DFT results

* CO₂ (carbon dioxide) (Pbcn, orthorhombic): PET-OMat-S (machine-learned potential) (remark: doubtful: it includes the strain energy of another functional's geometry) energy relative to the Cmce phase 0.130 meV/atom
* CoGe₃Hf₂Pd₃ (Amm2, orthorhombic): r2SCAN (remark: doubtful: it includes the strain energy of another functional's geometry) formation energy from the elements -0.52 eV atom⁻¹
* F₈Ge₂Zr (C2/m, monoclinic), +1% uniaxial strain along [010]: revM06 calculated E_gap 7.60 eV
* Ag2CdGeSe3Te (Cm), +1% uniaxial strain along [100], other dimensions held: SOGGA energy relative to the unstrained structure 0.615 meV/atom, axial stress under uniaxial loading (tensile positive) 0.774 GPa
* MnSb₃Zr₅ (P6₃/mcm, hexagonal), spins alternating (0001) planes: r2SCAN density of states N(E) averaged over approximately EF ± 0.4 eV 0.740 states/eV per atom, largest atomic spin magnetic moment 3.705 Bohr magnetons, E − EFM (FM-initialized reference) 60.54 meV per Mn atom
* CdB2O3F2 (P31m): rev-vdW-DF2 orientationally averaged effective hole mass (harmonic average) 1.878 m_e
* BeCl₆GeKNa (R3, rhombohedral), +2% biaxial strain in the (0001) plane: DD-r2SCANH calculated E_gap 7.14 eV
* HgMgTe₂ (Pmn2₁, orthorhombic), -1.5% uniaxial strain along [010]: r2SCAN calculated direct gap Eg,dir 0.979 eV
* CuV₂O₆ (copper(II) metavanadate) (P-1, triclinic): rMS-RPBEl largest atomic spin magnetic moment 0.646 Bohr magnetons [experimental value: ordered moment = 0.72 μB (triclinic, for Cu, 0 K, powder neutron diffraction with NMR extrapolation)]
* C₄Cl₆Ge₂O₄Ru (P2₁/c, monoclinic): optB88-vdW (remark: doubtful) orientationally averaged effective hole mass (harmonic average) 4.223 m_e
* GaNiRu₂Sc₄ (R-3m, rhombohedral): HSE06 (remark: doubtful: it includes the strain energy of another functional's geometry) formation energy from the elements -0.69 eV atom⁻¹
* BaNaNbO₆Pb (F-43m, cubic): TASK average electron effective mass 0.28 m_e
* YScSe (P4/nmm), +1.6% biaxial strain in the (001) plane: LAK calculated E_gap 0.00 eV
* Co₃Ni (R-3m, rhombohedral): LDA density of states N(E) averaged over approximately EF ± 0.2 eV 1.173 states/eV per atom, mean carrier speed at the Fermi energy 2.899 10⁵ m/s, spin polarisation of the electronic states near the Fermi level -67.86 %, largest atomic spin magnetic moment 1.527 Bohr magnetons
* AsIn₂N₈PZn₄ (Pm, monoclinic): PBEsol average volume per atom 11.9 Å3/atom
* C₂CoSc (Amm2, orthorhombic): r2SCAN (remark: without LO-TO splitting) maximum zone-center phonon frequency (no LO-TO splitting) 1367 1/cm